How well do first-principles methods describe La3NbO7 (Cmcm)?

Poisson's ratio. Measurements give 0.267 (polycrystal, 97.3% dense, ultrasonic pulse-echo). Calculations give 0.27 with DFT (r2SCAN).

Volume. Experiment gives 15.01 Å³/atom (diffraction). Calculations give 14.9 Å³/atom with SevenNet-0+D3(BJ) (machine-learned potential), 14.92 Å³/atom with PET-OMat-S+D3(BJ) (machine-learned potential), 15.26 Å³/atom with SevenNet-0 (machine-learned potential), 14.86 Å³/atom with r2SCAN+D3(BJ)-ATM, 14.87 Å³/atom with PET-MAD-S 1.6 (machine-learned potential), 14.22 Å³/atom with DFT (LDA), 15.18 Å³/atom with DFT-PBE, 15.23 Å³/atom with MACE-MPA-0 (machine-learned potential), 15.43 Å³/atom with B3LYP, 14.6 Å³/atom with DFT-PBEsol, 14.89 Å³/atom with MACE-MPA-0+D3(BJ) (machine-learned potential), 14.9 Å³/atom with hybrid DFT (HSE06), 15.27 Å³/atom with PET-OMat-S (machine-learned potential) and 14.94 Å³/atom with DFT (r2SCAN).